ordered Sn₀.₅Ge₀.₅N(010) surface [Ima2, no. 46], thickness t = 11.7 Å / PBEsol / VBM depth below vacuum: 4.51 eV
ordered TiSi₀.₅Ge₀.₅ [P2/m, no. 10], neutral missing Ge atom, 24-atom simulation cell, with respect to the elemental phases / r²SCAN (remark: doubtful: it includes the strain energy of another functional's geometry) / formation energy: 1.80 eV
TiSiGe [Fdd2] / PBE / calculated band gap: 0.00 eV
ordered In₀.₆Al₀.₄P₀.₆As₀.₄(010) surface [Cm, no. 8], thickness t = 4.1 Å / PBEsol / surface energy σ: 0.60 J m⁻²
HfTi₃CN₃ [P4/mmm, no. 123], neutral missing C atom, 32-atom supercell / PBE / average outward displacement of the defect's nearest neighbors: 0.081 Å / maximum host-atom displacement: 0.106 Å
ordered Mg₀.₅Cd₀.₅S [P3m1, no. 156] / LDA / unit cell dimension a: 4.029 Å / unit-cell parameter c: 6.506 Å / crystallographic density D_x: 3.646 g/cc / average nearest-neighbor distance: 2.443 Å / minimum interatomic distance: 2.427 Å
ordered GaAs₀.₄Sb₀.₆, (100)-oriented film, t_film ≈ 8 Å, surface ∥ parent {110}_cubic / r2SCAN+rVV10 / CBM depth below vacuum: 3.96 eV
sphalerite-type cadmium selenide / PBE+D3 / polycrystalline longitudinal sound velocity: 3.535 km/s / transverse sound velocity v_t of the polycrystalline aggregate: 1.588 km/s / Debye temperature derived from elastic moduli: 173.9 K [measured: CdSe (P63mc): longitudinal speed of sound = 3.86 km/s (300 K), Debye temperature = 181 K; CdSe (hexagonal, class 6mm, P63mc): transverse speed of sound = 1540 m/s, or 1.54 km/s (piezoelectrically stiffened shear mode v4D)]
YTi2Ga4 [I4/mmm], neutral Ti-on-Ga antisite, 28-atom cell, from the pure elements / LDA / formation energy: 1.17 eV
LuAP (LuAlO₃) [R3c, no. 161] / r²SCAN / volume per atom: 10.0 A^3/atom
GaAlO3 [Cc], (010) surface, 11.2 Å film / HSE06@PBE / calculated minimum direct band gap: 4.944 eV [measured: GaAlO3 (alloy, R-3c): band gap = 6.45 eV (film, XPS energy-loss onset)]
MgZn4O5 [I4/mmm], (110) surface, 4.3 Å film / r²SCAN / average nearest-neighbor distance: 2.109 Å / film thickness measured between the outermost atomic centers: 2.201 Å / minimum interatomic distance: 2.083 Å
MnCo [P4/mmm] / PBE / DOS within ~0.4 eV of E_F: 1.363 states/eV per atom / spin polarisation in the vicinity of the Fermi level: 27.21 % / largest local magnetic moment (spin contribution): 1.045 Bohr magnetons
Ni2InSn [Fm-3m], (110) surface, 9.0 Å film / PBE / DOS within ~0.2 eV of E_F: 0.589 states/eV per atom
O3-ScNaO₂ [R3̄m, no. 166], neutral missing Sc atom, 28-atom supercell / PBEsol / total spin magnetic moment of the cell: 3 Bohr magnetons / largest local magnetic moment (spin contribution): 0.216 Bohr magnetons
skutterudite iridium triantimonide, Pb at the Sb position, on 1 of 24 sublattice sites / r²SCAN / unit cell dimension a: 9.346 Å / mean distance between the dopant and its 4 nearest neighbours: 2.850 Å / change in average atomic volume: 0.611 %
tin zinc oxide Sn₂ZnO₃, atomically thin sheet / PBE / VBM depth below vacuum: 5.18 eV
Lu [P63/mmc], (0001) surface, 13.4 Å film / PBEsol / average nearest-neighbor distance: 3.315 Å / film thickness measured between the outermost atomic centers: 10.67 Å / minimum interatomic distance: 3.306 Å
intermetallic Fe₅PtNi₄ [P4/mmm, no. 123] / PBEsol / enthalpy of formation: -0.05 eV/atom
ordered Ba₀.₅Sr₀.₅ZrO₃ [P4/mmm, no. 123] / PBEsol / volume per atom: 14.4 A^3/atom
intermetallic IrPd₃(010) surface [P2₁/m, no. 11], thickness t = 3.9 Å / LDA / surface energy σ: 2.59 J m⁻²
ordered HgTe₀.₇₅Se₀.₂₅ [P4̄3m, no. 215] / r²SCAN / unit cell dimension a: 6.484 Å
AgY [Pm-3m] / revTPSS / DOS within ~0.4 eV of E_F: 0.890 states/eV per atom
MgZn2O3, (010) film, about 15 Å thick ({110} on the underlying cubic axes), with Co for the outermost Zn / r²SCAN / largest local magnetic moment (spin contribution): 2.378 Bohr magnetons
ordered Cs₀.₅Rb₀.₅I(112̄0) surface [R3̄m, no. 166], thickness t = 8.1 Å / PBE / VBM depth below vacuum: 5.01 eV
ZrNb2TaSi8 [C222] / PBE / DOS within ~0.4 eV of E_F: 0.302 states/eV per atom
BaSrCd2As4O14 [P1] / LDA / electron effective mass: 0.36 m_e
MoRu5 [P-6m2] / LDA / DOS within ~0.4 eV of E_F: 0.871 states/eV per atom
B₂NP [R3m, no. 160] / PET-OMat-S (machine-learned potential) / volume per atom: 8.8 A^3/atom
ordered BiSbSe₀.₅Te₂.₅ [Pm, no. 6] / PET-OMat-S+D3(BJ) (machine-learned potential) / lowest optical phonon frequency at Γ (imaginary shown as negative): 35.86 cm-1
barium phosphide Ba₃P₄ [Fdd2, no. 43], (010) slab, thickness t = 13.8 Å / CHGNet 0.3.0 (machine-learned potential) / surface energy σ: 0.18 J m⁻²
thorium technetium silicide ThTc₂Si₂ [I4/mmm, no. 139], Sr at the Th position, (001) biaxial strain ε_∥ = +1.6% (ordered-cell indexing), 1 of 5 sublattice sites / PBEsol / unit cell dimension a: 4.259 Å / unit-cell parameter c: 9.700 Å / mean distance between the dopant and its 18 nearest neighbours: 3.296 Å / change in average atomic volume: 0.687 %